Calculated properties

Au3Ag3Sn2 (space group Amm2, No. 38), -2.4% biaxial strain in the (001) plane | MACE-MPA-0 (machine-learned potential) | energy relative to the unstrained cell 4.099 meV/atom | mean in-plane stress, positive in tension -1.399 GPa
VCrH (space group Cm, No. 8), +4.5% biaxial strain in the (001) plane | SCAN | density of states within about 0.2 eV of the Fermi level 0.523 states/eV per atom | mean Fermi velocity 3.368 10⁵ m/s
MgAgN (space group F-43m, No. 216) | optB88-vdW | volume 14 Å³/atom
GaAl3P3As (space group Cm, No. 8) | HSE06@PBE | calculated band gap 2.1 eV
SnHfO2S (space group P4/mmm) | GGA-PBEsol | hole mass (harmonic mean over directions) 0.114 m_e
IrCuAl2 (space group Cmmm) | SevenNet-l3i5 (machine-learned potential) | bulk modulus 137 GPa
BaSrHf2O6 (space group Cmmm, No. 65) | GGA-PBEsol (remark: without LO-TO splitting) | highest zone-center phonon frequency 801 cm-1
CsFe2SiAs (space group I4mm, No. 107) | r²SCAN | density of states within about 0.2 eV of the Fermi level 0.421 states/eV per atom | spin polarisation near the Fermi level -48.16 % | largest spin moment on one atom 1.697 μB
brookite TiO2 (space group Pbca), +5.4% shear strain between [010] and [001] | LDA | energy relative to the unstrained cell 9.483 meV/atom | shear stress 5.343 GPa
Mg2ZnO3 (space group P3m1, No. 156), -2.4% biaxial strain in the (0001) plane, other dimensions held | HSE06@PBE | calculated band gap 4.0 eV
FeNiB2 (space group Pmn2_1, No. 31), -0.75% uniaxial strain along [100] | GGA-PBE | volume 8 Å³/atom
W2NiCuAl4 (space group P4/mmm, No. 123), +1.6% biaxial strain in the (001) plane | GGA-PBEsol | density of states within about 0.2 eV of the Fermi level 0.680 states/eV per atom | energy relative to the unstrained cell 3.929 meV/atom | mean in-plane stress, positive in tension 3.182 GPa
K2SbNbO6 (space group Pm, No. 6) | r²SCAN | volume 13 Å³/atom
TaWS3Se (space group P3m1, No. 156), +1% biaxial strain in the (0001) plane | LAK | density of states within about 0.2 eV of the Fermi level 0.389 states/eV per atom
SnGeSi2O8 (space group Imm2, No. 44) | r²SCAN | longest distance from Ge to its first shell of neighbours 1.927 Å
W2S3Se, sheet, +2% uniaxial strain along a shortest lattice vector | Stillinger-Weber (force field) | energy relative to the unstrained cell 4.313 meV/atom | uniaxial stress, positive in tension 2.345 N/m
rutile MnF2 (space group P4_2/mnm, No. 136) | GGA-PBEsol (remark: not the ground state; doubtful) | calculated band gap 0.8 eV; vs experiment: band gap = 9.0 eV (rutile)
infinite-layer CaFeO2 (space group P4/mmm, No. 123) | GGA-PBE | net magnetic moment 0.7 μB/atom
ZnMn4O8 (space group R-3m) | GGA-PBEsol | density of states within about 0.4 eV of the Fermi level 0.424 states/eV per atom | spin polarisation near the Fermi level -75.74 % | largest spin moment on one atom 2.449 μB
AuCu2Co (space group F-43m, No. 216) | SevenNet-l3i5 (machine-learned potential) | volume 13 Å³/atom
BeCl2 (space group P-3m1) | PBE+D3(BJ) | volume 17 Å³/atom; vs experiment: BeCl2 (Ibam): volume = 22.58 Å³/atom (diffraction)
CdSnO3 (space group C2/m, No. 12), -3% biaxial strain in the (001) plane | HSE06@PBE | calculated smallest direct gap 2.090 eV; vs experiment: unstrained CdSnO3 (Pnma): band gap = 3.0 eV (powder)
TaNb3P4 (space group Pmm2, No. 25) | r²SCAN | density of states within about 0.4 eV of the Fermi level 0.510 states/eV per atom
W3MoO12 (space group I4mm, No. 107) | GGA-PBEsol (remark: doubtful) | mean electron effective mass 0.23 m_e